| formula | space group | method | remark | result | lab value |
|---|---|---|---|---|---|
| CdI2-type Br2Co | - | revPBE | it relaxed far from the starting structure | unit-cell edge length a 3.821 Å; c 8.459 Å | a = 3.69 Å |
| K2NiF4-type Ba2S4Zr | - | hybrid DFT (HSE06) | - | unit-cell edge length a 4.973 Å; c 15.743 Å | a = 4.854, c = 15.911 Å (single crystal, 100 K, single-crystal X-ray diffraction) |
| double perovskite CaO6Sr2W | #14 | optB88-vdW | - | unit-cell edge length a 5.771 Å; unit-cell edge length b 5.895 Å; c 10.048 Å; interaxial angle β 125.19 deg | a = 5.77, b = 5.854 Å (powder X-ray diffraction, on the paper's own axes) |
| double perovskite Ba2NiO6W | - | revPBE | - | unit-cell edge length a 8.195 Å | a = 8.067 Å (powder XRD) |
| ClLiO4 | #62 | revPBE | - | unit-cell edge length a 8.938 Å; unit-cell edge length b 7.374 Å; c 5.109 Å | a = 8.657, b = 6.913, c = 4.832 Å (diffraction, on the paper's own axes) |
| D019 Al3Y | #194 | optB86b-vdW | - | unit-cell edge length a 6.289 Å; c 4.562 Å | a = 6.276, c = 4.582 Å (Ni3Sn type, single crystal, X-ray diffraction) |
| Co2O4Zn | #227 | r²SCAN+U | - | unit-cell edge length a 8.068 Å | a = 8.047 Å (spinel) |
| BaS5Sn2 | #56 | hybrid DFT (HSE06) | - | unit-cell edge length a 6.691 Å; unit-cell edge length b 10.705 Å; c 11.672 Å | a = 6.674, b = 10.607, c = 11.394 Å (293 K, diffraction, on the paper's own axes) |
| InPS4 | #82 | RPBE | - | unit-cell edge length a 6.080 Å; c 9.287 Å | a = 5.59 Å (tetragonal) |
| MnPS3 | #12 | HSE06+D3 | D3 may have made this false | unit-cell edge length a 5.982 Å; unit-cell edge length b 10.367 Å; c 6.609 Å; interaxial angle β 107.36 deg | a = 6.077, b = 10.55, c = 6.805 Å (monoclinic layered, powder XRD, on the paper's own axes) |
| Cl3V | #148 | vdW-DF2 | - | unit-cell edge length a 6.174 Å; c 17.646 Å | a = 6.02, c = 17.38 Å (DO5) |
| Rh3Th7 | #186 | hybrid DFT (HSE06) | - | unit-cell edge length a 9.988 Å; c 6.303 Å | a = 10.02 Å (D10_2) |